Computed values

Within PBEsol, Ba3Sr4Ge13 [P21/m] is found to have a net spin moment of 0.0 μB per atom. orthorhombic LaYO3 (site: Y) was studied in PBEsol, at the ground state's structure, where its estimated energy separation from the Ce³⁺ 5d state to the conduction band minimum equals 0.79 eV. The (103) surface of Mg2In12Sn10PTe23 [Imm2] was studied in r²SCAN (remark: on the MgIn7Sn4PTe11 side of (103), O next to Mg, H to P), where its dissociation barrier of adsorbed H2O (r2SCAN) equals 0.49 eV, its ETS for H2O dissociation in r2SCAN equals -0.37 eV and its dissociative chemisorption energy of H2O with fragments on neighbouring sites at the r²SCAN level equals -0.38 eV. Within r²SCAN, a (110)-oriented surface of RhIrP [P4_2/mmc, #131] is found to have a surface energy per unit area of 2.0 J/m². Within r²SCAN, CoRhGe2 [C2/m] is found to have a G of 91 GPa and a Young's modulus of 230 GPa. Sc3CO2 [C2/m] was studied in r²SCAN, where its E_form equals -2.5 eV/atom. A (010)-oriented surface of In18WN20 [Pmn2_1, #31] was studied in r²SCAN, where its surface energy per unit area equals 1.3 J/m². Within r²SCANh, Lu12AuTa3O28 [P2, #3] is found to have a volume of 13 Å³ per atom. Ba4Ni3V(P2O7)4 [P1, #1] was studied in r²SCAN+U (remark: the magnetic order is undecided), where its net spin moment equals 0.1 μB per atom. Within r²SCAN+U, Sc2V3O8 [P-1, #2] is found to have a G of 76 GPa and a Young's modulus of 202 GPa. PaAuIn [F-43m, #216] was studied in r²SCAN, where its density ρ equals 11.47 g/cm3, its energy relative to the most stable decomposition products equals 46 meV per atom and its E_coh equals 4.43 eV/atom. A hydrogen interstitial (H_i) in Y3PdCu [R3, #146] was studied in r²SCAN (remark: in a cell of 15 atoms), where its Eb of one added H atom equals 1.12 eV and its volume change on inserting one H atom equals -0.3 Å³. Within HSE06, KCu3Ge4Si3S12 [P-43n] is found to have a computed direct gap Eg^dir of 3.11 eV and a computed band gap with SOC of 3.09 eV. Within r²SCAN+rVV10, Co3Se4 [P-3m1, #164] is found to have a largest site-resolved magnetic moment of 1.89 Bohr magnetons, a saturation magnetisation μ_0M_s of 0.00 T, a magnitude of the spin polarization at the Fermi level of 0.00 % and an energy gain of the FM state over the most stable alternative spin configuration of -44 meV per magnetic atom. Within r²SCAN+rVV10, the (110) surface of Tl4TiO4 [I-4] is found to have an IP of 4.6 eV. Within r²SCAN, a (221)-oriented surface of ZrZn2Al [P4/mmm, #123] is found to have a work function φ of 4.2 eV. Within r²SCAN+rVV10, OsSiS [Pmn2_1, #31] is found to have a bulk elastic modulus of 191 GPa. Within r²SCAN, ThPtSn [F-43m, #216] is found to have a G of 46 GPa and a Young's modulus of 122 GPa. cubic Cu2O(SeO3) was studied in r²SCAN+U, where its density ρ equals 5.03 g/cm3 and its energy relative to the most stable decomposition products equals 2 meV per atom. Within r²SCAN+rVV10, InAsO4 [P2/c, #13] is found to have a net spin moment of 0.0 μB per atom. Within r²SCAN, LuGa3 [P6_3/mmc, #194] is found to have a volume of 18 Å³ per atom. In experiments on LuGa3 (Pm-3m), the volume is 18.11 Å³/atom (diffraction). Within r²SCAN, MnPd7 [Fm-3m, #225] is found to have an E_form of -0.2 eV/atom. NaAg3Ru2(SO4)6 [C2/m, #12] was studied in r²SCAN, where its net spin moment equals 0.0 μB per atom. Ho5Th3Ir2Al2 [F-43m, #216] was studied in r²SCAN, where its volume equals 26 Å³ per atom.